DFT results

| crystal | symmetry | method | result | experiment |
|---|---|---|---|---|
| LuInO3 | R3c | HSE06 | calculated least direct gap 4.09 eV; density 8.48 g/cm³; energy above competing phases 39 meV/atom | LuInO3 (P63cm): density 8.3 g/cm³ |
| wolframite-type nickel(II) molybdate | P2/c | PBEsol+DMFT at 600 K | magnetic ions' share of the states at the poorer edge of that gap 5 % | - |
| silicon monoarsenide | P-3m1 | HSE06 | calculated least direct gap 2.43 eV | SiAs (C2/m): band gap 1.45 eV (powder, diffuse reflectance) |
| AcAlF6 | R-3m | r2SCAN0 | calculated least direct gap 11.37 eV; density 6.34 g/cm³; energy above competing phases -2 meV/atom | - |